First-principles data

## ScIn₃GaN₅ (scandium indium gallium nitride) [#160], -1.5% (0001) biaxial strain
r2SCAN results
lowest optical phonon at the zone centre (negative if imaginary): 49.52 cm⁻¹

## AsCa₄ClSSe [#119]
MACE-MPA-0 (machine-learned potential) results
volume: 25.7 Å³/atom

## InN (indium nitride) [#216], -1.2% (001) biaxial strain
GFN1-xTB (tight binding) results
volume: 17.2 Å³/atom
measured: unstrained InN (P63mc): volume = 15.39 Å³/atom (diffraction)

## antiperovskite InNSc₃ [#221], uniaxial strain ∥ [111]: -1%
LDA results
remark: without LO-TO splitting
top optical phonon: 518 cm-1

## V-W-Al compound VWAl [#107]
rev-vdW-DF2 results
density of states within about 0.2 eV of the Fermi level: 0.586 states/eV per atom
mean Fermi velocity: 3.144 10⁵ m/s

## InPt₂Si₂ (indium platinum silicide) [#12]
rev-vdW-DF2 results
density of states within about 0.2 eV of the Fermi level: 0.250 states/eV per atom

## InSScSe [#160]
SevenNet-0 (machine-learned potential) results
volume: 24.8 Å³/atom

## Cu-Ir compound CuIr₃ [#65], uniaxial strain ∥ [100]: +2.4%
r2SCAN results
volume: 13.9 Å³/atom

## BeCN₂ [#122]
PET-MAD-S 1.6 (machine-learned potential) results
volume: 9.5 Å³/atom

## Cu₂HgS₂Se₂Si [#42]
TASK results
mean electron mass: 0.20 m_e

## Mg-Sc-Pd compound MgSc₂Pd₃ [#123]
r2SCAN+SOC results
volume: 17.2 Å³/atom

## BaTa₂P₂ (barium tantalum phosphide) [#139]
AM05 results
density of states within about 0.2 eV of the Fermi level: 0.407 states/eV per atom